chalcopyrite zinc germanium arsenide (space group I-42d, tetragonal) / vdW-DF3-opt2 / effective isotropic shear modulus μ 37.9 GPa / orientation-averaged Young's modulus 94.6 GPa / Poisson coefficient ν in the isotropic approximation 0.248 / C11 96.8 GPa / C12 45.1 GPa / C13 45.7 GPa
lanthanum copper oxytelluride (space group P4/nmm, tetragonal) / r²SCAN+rVV10 / volume per atom 20.1 Å3/atom
CrOCl (space group Pmmn) / LAK, Reuss's bound, as under hydrostatic pressure / bulk modulus B_0 48 GPa; vs observed: bulk modulus 29 GPa (orthorhombic FeOCl-type layered ambient phase, single crystal, single-crystal x-ray diffraction in diamond anvil cell)
scheelite-type calcium molybdate / r²SCAN+D3 / static relative permittivity 10.8; vs observed: static permittivity 10.79
γ-Si3N4 (space group Fd-3m) / vdW-DF2 / unit-cell edge length a 7.881 Å; vs observed: a = 7.734 Å (γ (cubic spinel), synchrotron radiation)
2H-tin disulfide / HSEsol / highest Γ phonon frequency (with NAC) 371 1/cm
K3GdF6 (space group P21/c) / PBEsol, harmonic, on the crystal relaxed again in that / highest Γ phonon frequency (with NAC) 453 1/cm
chalcopyrite silver gallium selenide (space group I-42d, tetragonal) / rVV10 / C33 59.2 GPa / C44 17.4 GPa / C66 23.5 GPa; vs observed: C33 70.7 GPa (inelastic neutron scattering), C44 21.2 GPa (inelastic neutron scattering), C66 24.7 GPa (inelastic neutron scattering)
GdAg2 (space group I4/mmm, tetragonal) / vdW-DF-cx / E_form -0.30 eV per atom
trinickel boride (space group Pnma, orthorhombic), on the r2SCAN structure / RPA / cohesive energy E_coh 4.76 eV per atom
Cs2HgSn3S8 (space group P212121) / RPBE (remark: it relaxed far from the starting structure) / unit-cell edge length a 8.084 Å / lattice parameter b 14.639 Å / lattice parameter c 18.713 Å; vs observed: a = 7.667, b = 12.341, c = 17.901 Å (293 K, diffraction, on the paper's own axes)
Cd4As2Br3 (space group Pa-3, cubic), on the r2SCAN+rVV10 structure / HSE06 with spin-orbit coupling / computed smallest direct gap 1.88 eV
beta-uranium trioxide / vdW-DF-cx / volume per atom 15.1 Å3/atom; vs observed: UO3 (Pm-3m): volume 17.82 Å³/atom (diffraction)
B2 LaMg (space group Pm-3m) / r²SCAN / E_form -0.12 eV per atom; vs observed: formation enthalpy -17.991 kJ/mol, or -0.093232 eV/atom (298 K)
nickel orthotellurate (space group R3, rhombohedral) / r²SCAN+U / volume per atom 10.4 Å3/atom; vs observed: volume 10.37 Å³/atom (292 K, diffraction)
monoclinic lithium carbonate / r²SCAN+D4 / E_form -2.05 eV per atom; vs observed: formation enthalpy -1215.9 kJ/mol (298 K)
L12 ZrRh3 / revPBE+D3 / C33 360 GPa / C44 170 GPa / C66 170 GPa
NdIr2 (space group Fd-3m) / vdW-DF3-opt2 / E_form -0.72 eV per atom; vs observed: formation enthalpy -202.8 kJ/mol, or -0.7006 eV/atom (powder, direct synthesis calorimetry)
hematite (ferric oxide) / revPBE / effective isotropic shear modulus μ 64.3 GPa / orientation-averaged Young's modulus 170 GPa / Poisson coefficient ν in the isotropic approximation 0.326 / C11 273 GPa / C12 132 GPa / C13 103 GPa; vs observed: shear modulus 91 GPa (hematite, 298 K), Young's modulus 228 GPa (298 K), Poisson's ratio 0.308 (hematite, polycrystal, 298 K, ultrasonic interferometry), C11 355.9 GPa (single crystal, 298 K, ultrasonic)
C14 ZrAl2 (space group P63/mmc) / optB88-vdW / unit-cell edge length a 5.287 Å / lattice parameter c 8.765 Å; vs observed: a = 5.284, c = 8.75 Å (295 K, powder X-ray diffraction)
scheelite strontium tungstate (space group I4_1/a, tetragonal) / PBE+D3 / highest Γ phonon frequency (with NAC) 906 1/cm
half-Heusler titanium cobalt antimonide (space group F-43m, cubic) / r²SCAN / shear-wave speed 3.34 km s⁻¹ / Debye temperature T_D 432 K; vs observed: transverse speed of sound 3.23 km/s (half-Heusler, ceramic), Debye temperature 416 K (polycrystal, from elastic constants, from speeds of sound)
wurtzstannite copper cadmium germanium sulfide, on the r2SCAN structure / r²SCAN's gap plus its shift to 300 K, by r²SCAN's harmonic phonons, and in part a learned potential's expansion of a structure that it relaxed and DFT didn't / computed band gap 0.68 eV; vs observed: band gap 2.05 eV (orthorhombic)
rocksalt silver fluoride / r²SCAN+D4 / E_form -1.14 eV per atom; vs observed: formation enthalpy -204.6 kJ/mol (298 K)
Ce3Al (space group P6_3/mmc, hexagonal) / rev-vdW-DF2 / magnetization M 0.44 μ_B/atom
C15 NbCo2 (space group Fd-3m, cubic) / r²SCAN+rVV10 / site-resolved spin magnetic moment of Nb 0.28 μ_B / site-resolved spin magnetic moment of Co 1.59 μ_B
alpha-tin selenide / BLYP (remark: it relaxed far from the starting structure) / unit-cell edge length a 13.567 Å / lattice parameter b 4.265 Å / lattice parameter c 5.020 Å; vs observed: a = 11.515, b = 4.159, c = 4.451 Å (on the paper's own axes)
YAB (YAB) (space group R32, rhombohedral) / BLYP / effective isotropic shear modulus μ 83.9 GPa / orientation-averaged Young's modulus 218 GPa / Poisson coefficient ν in the isotropic approximation 0.297 / C11 371 GPa / C12 182 GPa / C13 80.7 GPa; vs observed: C11 404.7 GPa (295 K, ultrasonic pulse-echo), C12 211.4 GPa (295 K, ultrasonic pulse-echo), C13 97.5 GPa (295 K, ultrasonic pulse-echo)
K2Sn2S5 (space group C2/c, monoclinic) / MS2 / E_form -0.86 eV per atom
cubic perovskite barium stannate / revPBE+D3 / effective isotropic shear modulus μ 92.6 GPa / orientation-averaged Young's modulus 227 GPa / Poisson coefficient ν in the isotropic approximation 0.225 / C11 262 GPa / C12 75.2 GPa / C13 75.2 GPa; vs observed: shear modulus 99.9 GPa (cubic, ceramic), Young's modulus 244 GPa (powder, ultrasonic pulse-echo), Poisson's ratio 0.22 (ceramic, 298 K, 95% dense, derived from measured E and G)
LiMgVO4 (space group Cmcm, orthorhombic) / GGA-PBE / static relative permittivity 9.8; vs observed: static permittivity 9.1 (microwave dielectric measurement)
EuCdGeS4 (space group Ama2, orthorhombic) / r²SCAN0 / computed band gap 3.32 eV; vs observed: band gap 2.5 eV